Al2CS (space group R-3m), temperature: 300 by Boltzmann equation in the hybrid HSE06+D3 → direction-averaged lattice thermal conductivity κ$_{lat}$ at 300 K from the HSE06 phonon BTE 72.81 W/(m K), lattice thermal conductivity along the least conductive direction at 300 K (BTE, HSE06) 5.70 W/(m K), κ$_{ph}$ anisotropy ratio (max/min, 300 K, HSE06-BTE) 18.66, average phonon linewidth as a percentage of frequency at 300 K from a BTE calculation at the HSE06 level 0.44 %, coherence fraction κ$_C$/κ$_L$ at 300 K (HSE06, BTE) 0.14 %
magnesium beryllium oxide (MgBe$_7$O$_8$) (space group P3m1), temperature: 300, grain: 20 by Boltzmann equation in the hybrid HSE06 → direction-averaged lattice thermal conductivity κ$_{lat}$ at 300 K from the HSE06 phonon BTE 50.37 W/(m K), lattice thermal conductivity along the least conductive direction at 300 K (BTE, HSE06) 47.40 W/(m K), κ$_{ph}$ anisotropy ratio (max/min, 300 K, HSE06-BTE) 1.19, average phonon linewidth as a percentage of frequency at 300 K from a BTE calculation at the HSE06 level 0.40 %, κ$_l$,avg (HSE06, T = 300 K, grain size 20 nm) 14.6 W/(m K)
sodium platinum oxide (Na$_2$PtO$_2$) (space group Immm), temperature: 300 by Boltzmann equation in the hybrid HSE06 → direction-averaged lattice thermal conductivity κ$_{lat}$ at 300 K from the HSE06 phonon BTE 22.08 W/(m K), HSE06 lattice thermal conductivity along the least conductive direction at 300 K 7.21 W/(m K), κ$_{lat}$ anisotropy (most conductive over least conductive direction) at T = 300 K in HSE06 7, mean fractional phonon linewidth ⟨Γ/ω⟩ at T = 300 K from HSE06 1.5 %, coherence fraction κ$_C$/κ$_L$ at 300 K (HSE06, BTE) 0.77 %
BaSrPbSi$_3$O$_9$ (space group P$\bar{1}$), temperature: 300 by Boltzmann equation in the hybrid HSE06 → direction-averaged lattice thermal conductivity κ$_{lat}$ at 300 K from the HSE06 phonon BTE 1.64 W/(m K), lattice thermal conductivity along the least conductive direction at 300 K (BTE, HSE06) 1.09 W/(m K), κ$_{ph}$ anisotropy ratio (max/min, 300 K, HSE06-BTE) 2.21, mean fractional phonon linewidth ⟨Γ/ω⟩ at T = 300 K from HSE06 2.3 %, coherence fraction κ$_C$/κ$_L$ at 300 K (HSE06, BTE) 14.47 %
LiAg3Si2O6 (space group Pca21), temperature: 300 by Boltzmann equation in the hybrid HSE06 → direction-averaged lattice thermal conductivity κ$_{lat}$ at 300 K from the HSE06 phonon BTE 1.11 W/(m K), lattice thermal conductivity along the least conductive direction at 300 K (BTE, HSE06) 0.89 W/(m K), κ$_{ph}$ anisotropy ratio (max/min, 300 K, HSE06-BTE) 1.61, average phonon linewidth as a percentage of frequency at 300 K from a BTE calculation at the HSE06 level 5.23 %, coherence fraction κ$_C$/κ$_L$ at 300 K (HSE06, BTE) 46.43 %
MgZn2O3 (space group P63mc), temperature: 300 by Boltzmann equation in the hybrid HSE06 → direction-averaged lattice thermal conductivity κ$_{lat}$ at 300 K from the HSE06 phonon BTE 39.49 W/(m K), lattice thermal conductivity along the least conductive direction at 300 K (BTE, HSE06) 28.70 W/(m K), κ$_{ph}$ anisotropy ratio (max/min, 300 K, HSE06-BTE) 1.56, average phonon linewidth as a percentage of frequency at 300 K from a BTE calculation at the HSE06 level 0.86 %, coherence fraction κ$_C$/κ$_L$ at 300 K (HSE06, BTE) 0.47 %
magnesium zinc sulfide (MgZnS$_2$) (space group P$\bar{4}$m2), temperature: 300 by Boltzmann equation in the hybrid HSE06 → direction-averaged lattice thermal conductivity κ$_{lat}$ at 300 K from the HSE06 phonon BTE 17.45 W/(m K), HSE06 lattice thermal conductivity along the least conductive direction at 300 K 15.0 W/(m K), κ$_{ph}$ anisotropy ratio (max/min, 300 K, HSE06-BTE) 1.25, average phonon linewidth as a percentage of frequency at 300 K from a BTE calculation at the HSE06 level 0.94 %, coherence fraction κ$_C$/κ$_L$ at 300 K (HSE06, BTE) 0.51 %
NbCoSn half-Heusler, temperature: 300 by Boltzmann equation in the hybrid HSE06 → direction-averaged lattice thermal conductivity κ$_{lat}$ at 300 K from the HSE06 phonon BTE 23.90 W/(m K), lattice thermal conductivity along the least conductive direction at 300 K (BTE, HSE06) 23.90 W/(m K), κ$_{ph}$ anisotropy ratio (max/min, 300 K, HSE06-BTE) 1.00, average phonon linewidth as a percentage of frequency at 300 K from a BTE calculation at the HSE06 level 0.57 %, coherence fraction κ$_C$/κ$_L$ at 300 K (HSE06, BTE) 0.56 % [lab value: thermal conductivity 10.8 W/(m K) (polycrystal, 95% dense, 295 K, less the electrons' part, laser flash)]